Simulation summary

With r²SCAN, we obtain for Be2CoS3 (I-4m2, #119) a magnetic moment per atom of 0.00 μB per atom.
With r²SCAN, we obtain for Mn2Fe9Co9 (P4/mmm, #123) a magnetic moment per atom of 2.35 μB per atom.
Calculations on BaFeON (P21, #4) with r²SCAN yield a magnetic moment per atom of 0.00 μB per atom.
With GGA-PBE, we obtain for Ba2(BO3)I (P-421m, #113) a magnetic moment per atom of 0.00 μB per atom.
With r²SCAN, we obtain for La2Mn2O3Se2 (I4/mmm, #139) a magnetic moment per atom of 0.00 μB per atom.
With r²SCAN+U, we obtain for CoFeO3 (R3c, #161) a magnetic moment per atom of 0.00 μB per atom.
With r²SCAN, we obtain for Heusler Fe2TiSn (Fm-3m) a magnetic moment per atom of 0.00 μB per atom.
With r²SCAN+rVV10, we obtain for La3Mn4As3O4 (P4/mmm) a magnetic moment per atom of 0.00 μB per atom.
With r²SCAN, we obtain for sodium ferrite (I-42d, #122) a magnetic moment per atom of 0.00 μB per atom. In the lab, NaFeO2 (R-3m) shows a saturation moment per atom of 1.25 μB (in a saturating field, pulsed-field magnetization to 25 T).
With r²SCAN, we obtain for rock salt thorium monophosphide a magnetic moment per atom of 0.00 μB per atom.
With r²SCAN+rVV10, we obtain for YMnAsO (P4/nmm) a magnetic moment per atom of 0.00 μB per atom.
With r²SCAN, we obtain for Cs3MoO3F3 (R3) a magnetic moment per atom of 0.00 μB per atom.
With PBE+U, we obtain for cuprous chromite delafossite a magnetic moment per atom of 0.00 μB per atom.
With r²SCAN+U, we obtain for CrVO3 (Cmcm, #63) a magnetic moment per atom of 0.00 μB per atom.
Calculations on polar corundum gallium ferrite with r²SCAN+U yield a magnetic moment per atom of 0.00 μB per atom. When FeGaO3 (orthorhombic Pc2_1n, Pna21) is measured, the saturation moment per atom is 0.09 μB (ceramic, 5 K, vibrating sample magnetometry).
Calculations on cubic strontium manganite with r²SCAN yield a magnetic moment per atom of 0.00 μB per atom.
With r²SCAN, we obtain for Mn6NiZnSn (Cm) a magnetic moment per atom of 0.07 μB per atom.
With r²SCAN+U, we obtain for LiNbO3-type FeScO3 a magnetic moment per atom of 0.00 μB per atom.
With r²SCAN, we obtain for wurtzite lithium bromide a magnetic moment per atom of 0.00 μB per atom.
With r²SCAN, we obtain for KCuCoS2 (I-4m2, #119) (remark: the magnetic order is undecided) a magnetic moment per atom of 0.00 μB per atom.
Calculations on iron trifluoride (P-62c, #190) with r²SCAN+U yield a magnetic moment per atom of 0.00 μB per atom.
Calculations on trirutile LiFe2F6 (P42nm, #102) with r²SCAN+U yield a magnetic moment per atom of 0.00 μB per atom.
Calculations on dinickel boride (I4/mcm, #140) with r²SCAN yield a magnetic moment per atom of 0.00 μB per atom.
With r²SCAN, we obtain for Mn6CrO7 (I-4m2, #119) a magnetic moment per atom of 0.00 μB per atom.